Computed values

[MS2] gallium nitride (GaN) in P63/mmc: me* = 0.19 m_e; vs experiment: GaN (P63mc): electron mass = 0.22 m_e (300 K, experimental literature value)
[DFT (PBEsol)] GaInO6Sc2 in R3, uniaxial strain ∥ [11-20]: +2.4%, transverse dimensions constant: me* = 0.37 m_e
[DFT (PBE)] baddeleyite (zirconia), (001) plane strained biaxially by +2%, remaining dimensions unchanged (remark: doubtful): me* = 1.55 m_e
[mBJ] CdS3Zn2 in P3m1, (0001) plane strained biaxially by +1.6%, remaining dimensions unchanged: me* = 0.28 m_e
[r2SCAN+rVV10] half-Heusler BiFeNb: me* = 0.35 m_e
[DFT-LDA] Pb3STe2 in I4/mmm (remark: doubtful: the gap is so narrow that the bands may be inverted): me* = 0.14 m_e
[r2SCAN meta-GGA] barium indium niobate (Ba2InNbO6) in P4/mmm, under biaxial strain of +2% in the (001) plane (remark: doubtful): me* = 0.49 m_e
[DFT (PBEsol)] C4Si3Ti in P3m1: me* = 1.04 m_e
[r2SCAN meta-GGA] Hf2O8SiTi in Pm (remark: doubtful): me* = 1.72 m_e
[DFT (PBE)] MgTe2Zn in P3m1: me* = 0.12 m_e
[r2SCAN meta-GGA] KO6ScSn2 in P4/mmm (remark: doubtful): me* = 0.38 m_e
[DFT-LDA] PbFCl-type BrFSr, sheared by +5.4% between the [001] and [110] axes: me* = 0.50 m_e